## orthorhombic LuFeO₃
BLYP results
local spin moment on Fe: 3.53 μB
lab value: LuFeO3 (P63cm): ordered moment 2.84 μB (for Fe, 6 K, neutron diffraction)

## orthorhombic YFeO3 in Pnma
BEEF-vdW results
local spin moment on Fe: 3.63 μB

## Y₃Fe₅O₁₂ in Ia3̄d, on the r2SCAN+U structure
r2SCAN with its own U and V results
local spin moment on Fe: 4.04 μB
lab value: ordered moment 3.75 μB (garnet, for Fe, octahedral (a) site, polarized neutron diffraction)

## PbFeO(BO₃) in Pnma
vdW-DF2 results
local spin moment on Fe: 3.43 μB

## filled skutterudite CaFe₄Sb₁₂
r²SCAN results
local spin moment on Fe: 1.45 μB

## alpha-Fe
optB88-vdW results
local spin moment on Fe: 2.20 μB
lab value: ordered moment 2.2 μB (for Fe, neutron scattering)

## FeSb₂O₄ in P4₂/mbc
HSEsol results
local spin moment on Fe: 3.44 μB
lab value: ordered moment 3.8 μB (for Fe, 4.2 K)

## Fe7C3 in Pnma
revPBE+D3 results
local spin moment on Fe: 1.84 μB

## beta-FeSe in P4/nmm
RPBE results
local spin moment on Fe: 2.38 μB

## theta-Fe4Al13 in C2/m
B3LYP results
local spin moment on Fe: 1.77 μB

## kagome FeGe
HSE06+D3 results
local spin moment on Fe: 2.83 μB
lab value: ordered moment 1.67 μB (hexagonal, for Fe, 4.2 K)

## rhombohedral BiFeO₃
r2SCAN+U results
local spin moment on Fe: 3.90 μB
lab value: ordered moment 3.7 μB (perovskite, for Fe, neutron diffraction)